First-principles data

PbSi₇C₈ in P3m1, no. 156 by GGA-PBE -> volumetric mass density 4.535 g/cm3, average nearest-neighbor distance 1.911 Å, cell parameter a 3.174 Å, unit cell dimension c 20.97 Å, mean Pb-site bond distance (CN = 4) 2.173 Å
Au₂In₆Sn in P3̄m1, no. 164, P3m1 site ordering, fraction of unlike pairs = 33% by r²SCAN -> volumetric mass density 8.597 g/cm3, average nearest-neighbor distance 2.861 Å, cell parameter a 4.706 Å, unit cell dimension c 24.20 Å
gallium(III) antimonide (GaSb) in Pa3̄, no. 205 by GGA-PBEsol -> volumetric mass density 6.118 g/cm3, average nearest-neighbor distance 2.642 Å, cell parameter a 7.464 Å, shortest distance between gallium and a neighbouring atom 2.642 Å [expt.: GaSb (F-43m): density 5.619 g/cm³ (single crystal, 293 K)]
Cu3Au-type Pt₃Zn by GGA-PBEsol -> volumetric mass density 18.58 g/cm3, average nearest-neighbor distance 2.740 Å, cell parameter a 3.874 Å, mean Pt-site bond distance (CN = 12) 2.740 Å [expt.: a = 3.89 Å (L1_2, stable below about 800 C)]
W₃ZrSe₄Te₄ in P3m1, no. 156 by rev-vdW-DF2 -> volumetric mass density 8.521 g/cm3, average nearest-neighbor distance 2.668 Å, cell parameter a 3.475 Å, unit cell dimension c 27.37 Å, mean Zr-site bond distance (CN = 6) 2.785 Å
Cs₂TlLaCl₆ in Fm3̄m, no. 225 by GGA-PBE -> volumetric mass density 3.354 g/cm3, average nearest-neighbor distance 3.086 Å, cell parameter a 11.76 Å, mean Tl-site bond distance (CN = 6) 3.106 Å
Ag₃Bi in Pm3̄m, no. 221 by LDA -> volumetric mass density 11.63 g/cm3, average nearest-neighbor distance 2.996 Å, cell parameter a 4.237 Å, mean Bi-site bond distance (CN = 12) 2.996 Å
antimony(III) selenide (Sb₂Se₃) in Pnma, no. 62 by PBE+D3(BJ) -> volumetric mass density 6.056 g/cm3, average nearest-neighbor distance 2.692 Å, cell parameter a 11.67 Å, lattice parameter b 3.990 Å, unit cell dimension c 11.31 Å, first-shell ⟨d⟩ at the Se site 2.780 Å [expt.: density 5.81 g/cm³ (orthorhombic), a = 11.741, b = 3.962, c = 11.585 Å (orthorhombic, 40 K, Pnma setting, powder XRD, on the paper's own axes)]